| Crystal | Space group | System | experimental value | Method | Remark | Result |
|---|---|---|---|---|---|---|
| CuMgP₂Sr | P3m1 | - | - | MACE-MPA-0 (machine-learned potential) | - | polycrystalline shear modulus in the Voigt-Reuss-Hill approximation 32.75 GPa; Young's modulus E in the Hill approximation 81.72 GPa; elastic modulus C11 90.21 GPa; elastic modulus C12 34.50 GPa; elastic modulus C13 31.00 GPa; elastic modulus C33 114.2 GPa |
| SnSi5C6 | P3m1 | +2.4% biaxial strain in the (0001) plane, other dimensions held | - | MACE-MPA-0 (machine-learned potential) | - | strain energy 18.90 meV per atom; mean in-plane stress (negative in compression) 10.43 GPa |
| sphalerite-type CdSe | - | - | CdSe (P63mc): bulk modulus 53.2 GPa (ultrasonics) | PET-OMat-S (machine-learned potential) | - | bulk modulus B 44 GPa |
| ordered AlP₀.₅As₀.₅ | P4̄m2 | P4̄m2 configuration, 22% heteroatomic pairs | - | GGA-PBEsol | - | mean atomic volume 21.7 Å^3/atom |
| Ge₃Ni₆Si₃Zr | P6̄m2 | - | - | PET-OMat-S (machine-learned potential) | - | formation energy per atom -0.42 eV/atom |
| Al4PbSi | R3m | - | - | GGA-PBEsol | doubtful | length of lattice vector a 4.287 angstrom |
| Ga2Al3As4Sb | R3m | - | - | AM05 | doubtful: it includes the strain energy of another functional's geometry | formation energy per atom -0.31 eV/atom |
| N₆Nb₅Ta | P6̄m2 | (0001) in-plane biaxial strain of +1.2% | - | GGA-PBE | - | calculated Eg 0.00 eV |
| cubic CeO₂ | - | sheared by +1.5% between the [110] and [001] axes | unstrained CeO2 (Fm-3m): band gap 3.2 eV (bulk) | GGA-PBE | - | calculated Eg 1.85 eV |
| B₆Sb | R3̄m | - | - | GGA-PBE | - | elastic modulus C13 48.70 GPa; elastic modulus C33 302.3 GPa; elastic modulus C44 131.5 GPa; Poisson's ratio (Voigt–Reuss–Hill average) 0.169; polycrystalline longitudinal elastic wave velocity vl 8.949 km/s; polycrystalline shear wave velocity 5.649 km/s |
| BiSeBr | Pnma | +1.6% uniaxial strain along [100] | unstrained BiSeBr (Pnma): optical gap 1.5 eV (light polarised E parallel to c) | HSE06@PBE | - | calculated Eg 2.08 eV |
| YScAlN3 | P3m1 | - | - | mBJ | - | calculated smallest valence-to-conduction band gap at the same k-point 2.395 eV |
| CsRbMg2Cl6 | P-6m2 | -3% biaxial strain in the (0001) plane, other dimensions held | - | GGA-PBE | - | ⟨dNN⟩ 2.716 angstrom; minimum first-shell coordination distance d_min of Cl 2.504 angstrom; maximum distance from Cl to its first-shell neighbors 2.507 angstrom |
| Eu₂Ge₂MnO₇ | P4̄2₁m | - | - | PBE+U | - | net spin moment 1.58 μB per atom |
| GeN₂Zn | P2₁/c | - | GeN2Zn (Pna21): volume 11.40 Å³/atom (diffraction) | GGA-PBEsol | - | mean atomic volume 11.9 Å^3/atom |
| In2YAlN4 | P3m1 | - | - | PET-MAD-S 1.6 (machine-learned potential) | - | formation energy per atom -0.78 eV/atom |
| tetragonal K2SnCl6 | P4/mnc | - | K2SnCl6 (Fm-3m): formation enthalpy -1518 kJ/mol (single crystal, 298 K) | DFT-LDA | doubtful: it includes the strain energy of another functional's geometry | formation energy per atom -1.83 eV/atom |
| As₂S₃Sb₂Se₃ | R3m | under 1 GPa pressure | - | PBE+D3(BJ) | - | mean atomic volume 22.4 Å^3/atom |
| Pb₃S₂Se | P3̄m1 | (0001) in-plane biaxial strain of -1.6% | - | HSE | - | calculated Eg 0.15 eV |
| TiReFeRh | P4mm | - | - | DFT-LDA | - | mass density 12.42 g/cm^3; ⟨dNN⟩ 2.490 angstrom; length of lattice vector a 2.904 angstrom; c-axis lattice parameter 6.228 angstrom; mean distance between the rhodium site and the 14 closest atoms 2.777 angstrom |
| OTa₆ | C2/m | (001) in-plane biaxial strain of -2% | - | MACE-MPA-0 (machine-learned potential) | - | strain energy 15.30 meV per atom; mean in-plane stress (negative in compression) -7.665 GPa |
| ordered Hf₀.₆Zr₀.₄N | C2/m | under uniaxial strain of -3% in the [100] direction | - | r²SCAN | - | calculated Eg 0.00 eV |
| alpha-Al2O3 | R-3c | -3.6% biaxial strain in the (0001) plane, other dimensions held | - | rigid-ion Morse (force field) | - | strain energy 50.41 meV per atom; mean in-plane stress (negative in compression) -29.12 GPa |
| ordered PbS₀.₂₅Se₀.₇₅ | P4/mmm | under uniaxial strain of -1.5% in the [001] direction | - | GGA-PBE | - | calculated smallest valence-to-conduction band gap at the same k-point 0.301 eV |